When MgAg2Cd (Fm-3m) is measured, the volume is 18.29 Å³/atom (diffraction).
Task: estimate the PBEsol+D3(BJ) result for MgAg2Cd (space group No. 225).
Answer: volume per atom 16.9 Å^3/atom

Q: What does Tersoff (force field) give for SiGe (space group No. 156)?
A: The c44 is 50.52 GPa, the Poisson's ratio (Hill) is 0.234, the empirically estimated Vickers hardness is 8.430 GPa, the longitudinal wave velocity of the polycrystalline aggregate is 6.393 km s⁻¹, the transverse elastic wave velocity in the polycrystal is 3.769 km s⁻¹ and the θ_D^el is 448.7 K.

Task: estimate the DFT-PBEsol result for Fe2Si3 (space group No. 116) (uniaxially strained by +0.75% along [100]).
Answer: volume per atom 11.7 Å^3/atom

Q: What does WC give for Zr3CN (space group No. 148)?
A: The DOS within ~0.2 eV of E_F is 0.737 states/eV per atom.

Task: estimate the DFT-PBEsol result for Fe3CoPt3Ni5 (space group No. 47).
Answer: volume per atom 11.9 Å^3/atom

Q: What does rigid-ion Morse (force field) give for SiO2 (space group P6222) (remark: doubtful)?
A: The energy relative to the C2/c phase is 29.69 meV per atom.

Task: estimate the LDA (VWN) result for TaP (space group No. 187).
Answer: DOS within ~0.2 eV of E_F 0.157 states/eV per atom and mean Fermi speed 3.639 10⁵ m/s

Task: estimate the optB88-vdW result for NbW3Se6Te2 (space group No. 6) (uniaxially strained by +1.6% along [010]).
Answer: volume per atom 23.5 Å^3/atom